We ran PBE+SOC on Ta (space group Im-3m) and found that its average DOS within approximately ±0.2 eV of the Fermi level is 1.355 states/eV per atom and its mean Fermi speed is 5.955 10⁵ m/s.
We ran GGA-PBE on α-Sc and found that its average DOS within approximately ±0.2 eV of the Fermi level is 2.010 states/eV per atom, its Hill shear modulus is 30.30 GPa, its E_Hill is 76.89 GPa, its elastic stiffness constant C11 is 99.67 GPa, its elastic stiffness constant C12 is 39.52 GPa and its elastic stiffness constant C13 is 30.42 GPa. Experimentally, it has a shear modulus of 29.4 GPa (α, hcp, 300 K), a Young's modulus of 74.4 GPa (hexagonal), a C11 of 99.3 GPa (hcp, single crystal, 298 K), a C12 of 39.7 GPa (295 K, measured values compiled by Hearmon) and a C13 of 29.4 GPa (single crystal).
We ran r²SCAN on delafossite CoPtO2 (+4.5% biaxial strain in the (0001) plane) (remark: doubtful) and found that its average DOS within approximately ±0.2 eV of the Fermi level is 0.094 states/eV per atom.
We ran GGA-PBE on rock-salt NbC (space group Fm-3m) (+2.4% uniaxial strain along [110], other dimensions held) and found that its average DOS within approximately ±0.2 eV of the Fermi level is 0.376 states/eV per atom, its mean Fermi speed is 7.845 10⁵ m/s, its isotropically averaged Drude plasma energy is 7.407 eV and its mean ρ0 × λ over crystal directions is 7.191 10⁻¹⁶ Ω m².
When CoCuGa2 (space group Fm-3m) is calculated with GGA-PBE, the average DOS within approximately ±0.2 eV of the Fermi level is 0.519 states/eV per atom and the mean Fermi speed is 5.724 10⁵ m/s.
We ran r²SCAN on rhombohedral TiZrC (space group R3m) and found that its average DOS within approximately ±0.2 eV of the Fermi level is 0.572 states/eV per atom, its mean Fermi speed is 3.240 10⁵ m/s, its isotropically averaged Drude plasma energy is 3.638 eV, its unscreened plasma energy in the basal plane is 3.961 eV, its ħω_p,c is 2.883 eV and its mean ρ0 × λ over crystal directions is 14.05 10⁻¹⁶ Ω m².
We ran LDA on hexagonal Nb2RuZrN4 (space group P-6m2) and found that its average DOS within approximately ±0.2 eV of the Fermi level is 0.471 states/eV per atom.
We ran GGA-PBEsol on orthorhombic AgIrW2 (space group Pmm2) and found that its average DOS within approximately ±0.2 eV of the Fermi level is 0.654 states/eV per atom, its mean Fermi speed is 3.944 10⁵ m/s, its Hill shear modulus is 131.9 GPa, its E_Hill is 344.2 GPa, its isotropically averaged Drude plasma energy is 4.769 eV and its mean ρ0 × λ over crystal directions is 9.978 10⁻¹⁶ Ω m².